Calculated properties

Within PBE, Li2NbO6Ta (11-20) (space group R-3) (5.2 Å thick) (remark: doubtful: the cells may differ in a second way, such as a distortion that only some of them made, so their differences needn't come from the stated change) is found to have a surface formation energy of 0.7 J m⁻².
Within MACE-MPA-0+D3(BJ) (machine-learned potential), the (100) surface of GeZrO4 (space group Cmmm) (13.1 Å film) is found to have a surface formation energy of 1.0 J m⁻².
Within HSE06@PBE, HfO8Zr3 (space group Pmm2) is found to have a theoretical widest band gap in the vicinity of the Fermi level of 6.159 eV and a theoretical highest occupied to lowest unoccupied eigenvalue gap of 6.159 eV.
Within r2SCAN, zinc(II) oxide (100) (space group P42/mnm) (8.3 Å thick) is found to have an average nearest-neighbor distance ⟨d_NN⟩ of 1.886 Å, a vertical distance between the film's topmost and bottommost nuclei of 6.025 Å and a shortest interatomic distance of 1.844 Å.
Ge2MoSi2W (space group C2/m) was studied in PET-MAD-S 1.6 (machine-learned potential), where its lowest optical-branch frequency at the BZ center (negative for an imaginary mode) equals 146.3 cm-1.
Within HSE03, Al2As2In2PSb (space group Pmm2) (remark: doubtful: it includes the strain energy of another functional's geometry) is found to have an In4PAs2Sb–Al4PAs2Sb mixing energy (Pmm2 endmembers as reference) of 15.70 meV atom⁻¹.
Within vdW-DF2, MoNbSi6V8 (space group I-42m) is found to have a formation energy per atom of -0.3 eV atom⁻¹.
Within revPBE, P substituting for Se (P(Se)) in PtSSe (space group P21/m) (12.5% P-doped) (remark: doubtful: the average over energy may be far from the value at the Fermi level itself, and can even change the other way) is found to have a near-Fermi-level density of states (DOS, window half-width ≈ 0.4 eV) of 0.189 states/eV per atom.
titanium monosilicide (010) (space group Cmmm) (8.4 Å thick) was studied in PBEsol (remark: doubtful: it includes the strain energy of another functional's geometry), where its surface formation energy equals 1.4 J m⁻².
AlGa4P5 (space group Imm2) was studied in PET-MAD-S 1.6 (machine-learned potential), where its formation energy per atom equals -0.6 eV atom⁻¹.
P substituting for S (P(S)) in O3-type sodium chromium disulfide (space group R-3m) (on 1 of 14 sublattice sites) was studied in PBEsol, where its net μ_spin per cell equals 20 μB and its max. atomic spin moment m_s equals 2.653 μB.
A 2D slab of BrGe2P (space group Pmn21) (1 monolayer) was studied in rev-vdW-DF2, where its theoretical smallest valence-to-conduction band gap at the same k-point equals 1.209 eV.
Within PBEsol, BrCl4ILi6 (space group Cmmm) is found to have an average volume per atom of 19 Å^3/atom.
zinc blende gallium antimonide (110) (space group F-43m) (8.6 Å thick) was studied in PBEsol, where its VBM depth below vacuum equals 4.5 eV. Experiment gives the (110) surface of GaSb (F-43m) an ionisation energy of 4.91 eV ((110) face).
CaMg2Ni3H9 (space group P-3m1) was studied in PBEsol, where its near-Fermi-level density of states (DOS, window half-width ≈ 0.4 eV) equals 0.133 states/eV per atom and its CaNiH3–MgNiH3 mixing energy (R-3m endmembers as reference) equals 0.157 meV atom⁻¹.
Within PBEsol, the (11-20) surface of YTeF (space group R-3m) (4.1 Å film) is found to have a CBM depth below vacuum of 3.8 eV.
F substituting for O (F(O)) (site 3 of 8) in Hf2O8TiV (space group Pm) (on 1 of 16 sublattice sites) was studied in r2SCAN, where its net μ_spin per cell equals 3 μB and its max. atomic spin moment m_s equals 1.195 μB.
In substituting for Si (In(Si)) in LiRh2Si2 (space group P4/mbm) (on 1 of 12 sublattice sites) was studied in r2SCAN, where its energy of substitution equals 1.0 eV.
Within LDA, boron subphosphide (0001) (space group R-3m) (7.9 Å thick) is found to have a CBM depth below vacuum of 4.4 eV.
β-germanium(IV) nitride (0001) (space group P63/m) (6.2 Å thick) was studied in PET-OMat-S (machine-learned potential), where its surface formation energy equals 1.9 J m⁻².
Within r²SCAN+rVV10, AlGaO3 (space group R-3) is found to have a theoretical energy gap of 5.1 eV. In experiments on AlGaO3 (alloy, R-3c), the band gap is 6.45 eV (film, XPS energy-loss onset).
Within Stillinger-Weber (force field), Cd2Hg3S3Te3Zn (space group Cm) is found to have an average volume per atom of 28 Å^3/atom.
Within r²SCANh, Zn substituting for Al (Zn(Al)) (site 3 of 3) in AlInSe2 (space group Cm) (11.1% Zn-doped) is found to have a theoretical widest band gap in the vicinity of the Fermi level of 1.189 eV, a theoretical highest occupied to lowest unoccupied eigenvalue gap of 0.550 eV, a net μ_spin per cell of 1 μB and a max. atomic spin moment m_s of 0.099 μB.
The (0001) surface of 4H-Ge (space group P63/mmc) (6.7 Å film, hydrogen-capped) was studied in HSE06, where its theoretical energy gap equals 1.3 eV.
Within HSE06, a sheet of Hf4P2SeS3Cl2 (remark: doubtful: it includes the strain energy of another functional's geometry) is found to have a ΔE_mix vs. isostructural 2D Hf2PS2Cl and 2D Hf2PSe2Cl of 2.562 meV atom⁻¹.
Within PBEsol, wurtzite zinc(II) sulfide (11-20) (3.8 Å thick) is found to have a CBM depth below vacuum of 2.8 eV. In the lab, ZnS (phase not stated) shows an electron affinity of 3.9 eV (300 K).
Within PBE, AlNbRu2 (110) (space group P4/mmm) (4.4 Å thick) (remark: doubtful) is found to have a near-Fermi-level density of states (DOS, window half-width ≈ 0.2 eV) of 0.989 states/eV per atom.
Within LDA, a sheet of SnZnTe2 (space group R3m) (2 layers) is found to have a theoretical smallest valence-to-conduction band gap at the same k-point of 0.793 eV.
Co5Fe6Ni (space group Cmmm) was studied in EAM (force field), where its lowest optical-branch frequency at the BZ center (negative for an imaginary mode) equals 68.40 cm-1.
Within HSE06@PBE, the (11-20) surface of GaAlAs2 (space group P3m1) (6.0 Å film) is found to have a CBM depth below vacuum of 4.3 eV.
The (11-20) surface of WPb2 (space group P6222) (10.2 Å film) was studied in PBEsol (remark: doubtful: it includes the strain energy of another functional's geometry), where its surface formation energy equals -0.1 J m⁻².
Cr substituting for Hf (Cr(Hf)) in HfS2Se2W (space group P3m1) (on 1 of 4 sublattice sites) was studied in rev-vdW-DF2, where its cell length a equals 3.354 Å, its unit-cell edge length c equals 12.60 Å, its mean dopant–neighbour distance over the 6 closest atoms equals 2.455 Å and its per-atom volume change ΔV/V_0 equals -3.013 %.